First-principles data

Q: What does DFT-LDA give for InGaSbCl (space group P3m1, no. 156)?
A: The density of states within about 0.2 eV of the Fermi energy is 0.282 states/eV per atom.

Q: What does GGA-PBEsol give for In₃Te₂S (space group I4/mmm, no. 139)?
A: The density of states within about 0.2 eV of the Fermi energy is 0.443 states/eV per atom.

Q: What does GGA-PBE give for AuSn₃ (space group Pm-3m, no. 221) (remark: doubtful)?
A: The density of states within about 0.2 eV of the Fermi energy is 0.421 states/eV per atom.

Task: estimate the r²SCAN result for TiVSi₄ (space group F222, no. 22) (+2% biaxial strain in the (100) plane).
Answer: density of states within about 0.2 eV of the Fermi energy 0.351 states/eV per atom, strain energy per atom 12.96 meV atom⁻¹ and mean in-plane stress σ∥ (positive = tensile) 7.473 GPa

Task: estimate the rev-vdW-DF2 result for ZrTiS₃Se (space group P3m1, no. 156) (+2% uniaxial strain along [11-20]).
Answer: density of states within about 0.2 eV of the Fermi energy 0.197 states/eV per atom, strain energy per atom 2.805 meV atom⁻¹ and σ (uniaxial, tension positive) 2.201 GPa

Task: estimate the DFT-LDA result for CaNiGeH (space group P4/nmm) (+0.5% biaxial strain in the (100) plane).
Answer: density of states within about 0.2 eV of the Fermi energy 0.357 states/eV per atom

Q: What does GFN1-xTB (tight binding) give for ScB₃P₄ (space group R3m, no. 160) (at 3 GPa)?
A: The density of states within about 0.2 eV of the Fermi energy is 1.171 states/eV per atom.

Task: estimate the DFT-LDA result for Hf4Nb (space group P-3m1) (at 0.5 GPa).
Answer: density of states within about 0.2 eV of the Fermi energy 0.934 states/eV per atom

Task: estimate the RPBE result for CuPt-ordered Ga2AsSb (space group R3m) (remark: doubtful).
Answer: density of states within about 0.2 eV of the Fermi energy 0.032 states/eV per atom

Q: What does r²SCAN give for MoReSe₄ (space group P-6m2, no. 187)?
A: The density of states within about 0.2 eV of the Fermi energy is 0.541 states/eV per atom.

Q: What does DFT-LDA give for AgCu₂Sb (space group F-43m, no. 216) (at 4 GPa)?
A: The density of states within about 0.2 eV of the Fermi energy is 0.326 states/eV per atom and the average Fermi velocity is 6.280 10⁵ m/s.

Q: What does RPBE give for Hf3W3Ga2 (space group R32) (+1% biaxial strain in the (0001) plane)?
A: The density of states within about 0.2 eV of the Fermi energy is 1.005 states/eV per atom.

Q: What does GGA-PBE give for β-brass (CuZn) (space group Pm-3m, no. 221)?
A: The density of states within about 0.2 eV of the Fermi energy is 0.250 states/eV per atom, the average Fermi velocity is 13.04 10⁵ m/s, the Voigt–Reuss–Hill shear modulus is 30.45 GPa, the isotropic Young's modulus in the Voigt–Reuss–Hill (VRH) scheme is 83.74 GPa, the second-order elastic constant C11 is 117.9 GPa and the second-order elastic constant C12 is 108.6 GPa.
When it is measured, the shear modulus is 36.9 GPa (298 K, Hill average of single-crystal elastic constants, ultrasonic), the C11 is 129 GPa (B2, single crystal, 298 K) and the C12 is 109.6 GPa (0 K, ultrasonic pulse-echo down to 4.2 K). When CuZn (bcc) is measured, the Young's modulus is 98.067 GPa (polycrystal).

Q: What does TPSS give for WMoN2 (space group P-3m1)?
A: The density of states within about 0.2 eV of the Fermi energy is 0.450 states/eV per atom and the average Fermi velocity is 7.211 10⁵ m/s.

Q: What does LDA (VWN) give for KCuInS₃ (space group Imm2, no. 44)?
A: The density of states within about 0.2 eV of the Fermi energy is 0.437 states/eV per atom.

Task: estimate the revTPSS result for β′-TaRu (+1% biaxial strain in the (110) plane).
Answer: density of states within about 0.2 eV of the Fermi energy 0.987 states/eV per atom, average Fermi velocity 4.983 10⁵ m/s, strain energy per atom 2.711 meV atom⁻¹ and mean in-plane stress σ∥ (positive = tensile) 3.023 GPa